Simulation summary

FeGa₃ [P4₂/mnm, no. 136] by MACE-MPA-0 (machine-learned potential) → volume 15.8 Å³ per atom [measured: volume = 16.12 Å³/atom (diffraction)]
Na₃AlAsP [C2/m, no. 12] by LDA → energy of mixing from Na3AlAs2 and Na3AlP2 in the Ibam structure 1.319 meV/atom
CsBaBr₃ [I4/mcm, no. 140] by SevenNet-0+D3(BJ) (machine-learned potential) → volume 45.3 Å³ per atom
Cu₂In [Fd3̄m, no. 227] by LDA → density of states within about 0.2 eV of the Fermi level 0.243 states/eV per atom
Hf₂Si [I4/mcm, no. 140], -1.2% equibiaxial strain in (001) by HSE06 → volume 18.4 Å³ per atom
VCuAu₂ [I4̄m2, no. 119] by AM05 (remark: not the ground state) → formation energy 0.08 eV per atom
BeAl₂Te₃Se [P1, no. 1] by r2SCAN → volume 27.5 Å³ per atom
LaRh₂B₂O [I4/mmm, no. 139] by PET-MAD-S 1.6 (machine-learned potential) → lowest optical phonon at the zone centre (negative if imaginary) 99.62 cm⁻¹